Simulation summary

- BaSr2Sc2O6 (space group I4/mmm), Mg-for-Sr substitution, on 1 of 6 sublattice sites: r²SCAN (remark: doubtful: the cell's symmetry or starting geometry may have kept it from a lower structure) mean distance from the doped site to its nearest neighbour 1.922 Å
- Ag2H2F5 (space group Immm), (100) face, 3.5 Å slab: GGA-PBEsol work function 7.8 eV
- Y3Rh2Au3, film with its surfaces parallel to the (10-10) planes, approximately 12 Å thick, indexed in the unit cell of the ordered structure: BEEF-vdW work function 3.6 eV
- TaPd (space group P4/mmm), (110) face, 7.9 Å slab: AM05 (remark: doubtful: it includes the strain energy of another functional's geometry) surface energy 2.8 J/m2
- K3NbSe2Te2 (space group Fmm2): GGA-PBEsol mean electron mass 0.94 m_e
- Li2IrBr5Cl (space group P1): r2SCAN+D3(BJ) energy of formation -1.2 eV/atom
- ZrGe2O6 (space group P-31m), (10-10) face, 12.7 Å slab: r²SCAN electron affinity 4.0 eV
- SrPdAl3, film with its surfaces parallel to the (100) planes, thickness ~13 Å, Sn replacing the outermost Al atoms: mBEEF density of states within about 0.2 eV of the Fermi level 0.461 states/eV per atom
- Pb3Sn2SeTe4 (space group Imm2), (100) face, 6.7 Å slab: MACE-MPA-0 (machine-learned potential) surface energy 0.4 J/m2
- RbCaVI2Cl4 (space group C2): r²SCAN largest spin moment on one atom 1.905 μB, energy of mixing from RbCaVCl6 and RbCaVI6 in the P312 structure -39.23 meV/atom
- Ti2Pd5 (space group C2/c), (001) face, 10.6 Å slab: r2SCAN-L work function 4.0 eV
- ordered Zr0.5Ti0.5PtSi (space group P-4m2), neutral Zr on the Ti site, 48-atom supercell, elemental reference states: SevenNet-0+D3(BJ) (machine-learned potential) defect formation energy 0.0 eV
- ScInGe2O7 (space group C2): r²SCAN lattice constant a 6.657 Å, lattice constant b 8.754 Å, lattice constant c 4.924 Å
- InSb2Se (space group R3m), free-standing 2D crystal, 1-layer-thick film: HSE06+D3(BJ) (remark: doubtful: it includes the strain energy of another functional's geometry) energy of formation 0.0 eV/atom
- AuCuSn2 (space group P-3m1), (10-10) face, 11.0 Å slab: GGA-PBEsol density of states within about 0.2 eV of the Fermi level 0.463 states/eV per atom
- SnGe2 (space group Cmcm), (110) surface, 8.2 Å film, hydrogen-capped: HSE ionization energy 4.9 eV
- ordered In0.8Al0.2P0.4Sb0.6 (space group C2), (100) face, 9.7 Å slab: HSE calculated smallest direct gap 1.547 eV
- YNb2Pd9 (space group I4/mmm), Zn-for-Pd substitution (site 1 of 4), on 1 of 18 sublattice sites: HSE (remark: doubtful: it includes the strain energy of another functional's geometry) substitution energy 1.0 eV
- Hf2ZrCN2 (space group Immm), (001) face, 9.7 Å slab: optPBE-vdW density of states within about 0.2 eV of the Fermi level 0.500 states/eV per atom
- Y2Hf3Zn2 (space group R3m): r2SCAN+SOC density of states within about 0.4 eV of the Fermi level 0.653 states/eV per atom
- Mn3P (space group Cmcm), (001) face, 5.2 Å slab: HSE (remark: not the ground state) work function 3.8 eV
- Mg3Zn4Se7 (space group R3m): GGA-PBEsol energy of formation -0.9 eV/atom
- La4Ti2Zn2Bi3AsO4 (space group Fmm2): GGA-PBEsol density of states within about 0.4 eV of the Fermi level 0.567 states/eV per atom
- zirconium disulfide (ZrS2) (space group Fd-3m): GFN1-xTB (tight binding) bulk modulus 26 GPa; vs experimental value: ZrS2 (P-3m1): bulk modulus 32.7 GPa (powder, synchrotron XRD without pressure medium)
- Ni3Ge (space group I4/mmm), (100) face, 5.4 Å slab: rev-vdW-DF2 work function 5.0 eV
- MoWTl2O8 (space group Immm): AM05 density of states within about 0.4 eV of the Fermi level 0.319 states/eV per atom, energy of mixing from MoTlO4 and WTlO4 in the Cmmm structure -4.112 meV/atom
- chalcopyrite CuGaSe2 (space group I-42d): PET-MAD-S 1.6+D3(BJ) (machine-learned potential) shear modulus (Hill average) 27.82 GPa, Young's modulus (Hill average) 73.31 GPa, elastic constant C11 89.84 GPa, elastic constant C12 55.77 GPa, elastic constant C13 55.97 GPa, elastic constant C33 88.41 GPa
- LiTl2FeF6 (space group Fm-3m), neutral vacant F site, supercell size: 40 atoms: r2SCAN+rVV10 net spin moment of the cell 19 μB
- FeSi-type ruthenium monosilicide, Fe-for-Si substitution, on 1 of 16 sublattice sites: r²SCAN lattice constant a 4.706 Å, mean distance from the doped site to its 13 nearest neighbours 2.701 Å, change in volume per atom 0.023 %
- Pd6ZnIn5 (space group C2/m), (010) face, 20.5 Å slab: HSE calculated band gap 0.0 eV
- ordered Cs0.2Rb0.8Br (space group Immm), (010) face, 10.4 Å slab: GGA-PBEsol ionization energy 5.8 eV
- Hf2TiSe4Te2 (space group C2/m), sheet, 2 layers: r2SCAN+D3(BJ) work function 5.2 eV